| formula | space group | case | measured | theory | remark | result |
|---|---|---|---|---|---|---|
| tetragonal Al4PAs2Sb | I-4 | - | - | PET-OMAD-S (machine-learned potential) | - | V/N 24 Å³ per atom |
| cubic Ti4Pt4SiGe3 | P-43m | - | - | HSE06 | - | calculated band gap 1.7 eV |
| PdIn2 | I4/mcm | -0.8% biaxial strain in the (100) plane | - | r2SCAN | - | N(E) within ~0.2 eV of EF 0.356 states/eV per atom; strain energy Es 1.071 meV/atom; average in-plane normal stress (+ tensile, − compressive) -0.885 GPa |
| In3Ga5Sb8 | R3m | - | - | PBEsol | - | formation enthalpy -0.1 eV atom⁻¹ |
| tetragonal LaFe2Ge2 | I4/mmm | - | - | r2SCAN | - | V/N 17 Å³ per atom |
| příbramite (CuSbSe2) | Pnma | - | - | r2SCAN | - | calculated direct gap Eg,dir 0.759 eV |
| hexagonal YNi3Au2 | P6/mmm | - | - | SevenNet-l3i5 (machine-learned potential) | - | V/N 17 Å³ per atom |
| tetragonal Ti2Co3NiAl6 | I4mm | at 6 gigapascals | - | optB86b-vdW | - | N(E) within ~0.4 eV of EF 0.614 states/eV per atom |
| beta-tin | I41/amd | uniaxially strained by -1.2% along [100] | - | HSE06 | doubtful | strain energy Es 1.090 meV/atom |
| trigonal zinc sulfide (ZnS) | P3m1 | (0001) biaxial strain, ε∥ = +2.4%, ε⊥ = 0 | unstrained ZnS (cubic, F-43m): electronic permittivity = 5.13; unstrained ZnS (phase not stated): refractive index = 2.356 (Ag-activated); unstrained ZnS (wurtzite, P63mc): size of the birefringence = 0.004 (single crystal, at 1400 nm) | r2SCAN | - | lowest optical phonon frequency at Γ (imaginary shown as negative) 34.46 cm^-1; average high-frequency dielectric constant 5.409; orientationally averaged refractive index in the long-wavelength limit 2.326; extraordinary minus ordinary refractive index -0.011 |
| SrCa5Se6 | C2/m | - | - | PBEsol | - | ε(0) 12 |
| rhombohedral HfNbP2 | R3m | - | - | PBEsol | - | Debye temperature from elastic constants 411.1 K |
| rutile SnO2 | P42/mnm | +2% biaxial strain in the (100) plane | unstrained SnO2 (P42/mnm): highest zone-centre phonon = 781 cm⁻¹ (Raman) | r2SCAN | without LO-TO splitting | highest-frequency Γ mode without LO–TO splitting 747 cm^-1 |
| monoclinic KCP | Cc | - | - | TM | - | formation enthalpy 0.5 eV atom⁻¹ |
| tetragonal MgY2ScAs | P4/mmm | - | - | HISS | - | bulk modulus 59 GPa |
| orthorhombic HZnOF | Pnma | - | HZnOF (Pna21): optical gap = 3.6 eV (298 K, direct transition assumed in Tauc analysis, UV-Vis Tauc plot) | vdW-DF-cx | - | calculated band gap 2.7 eV |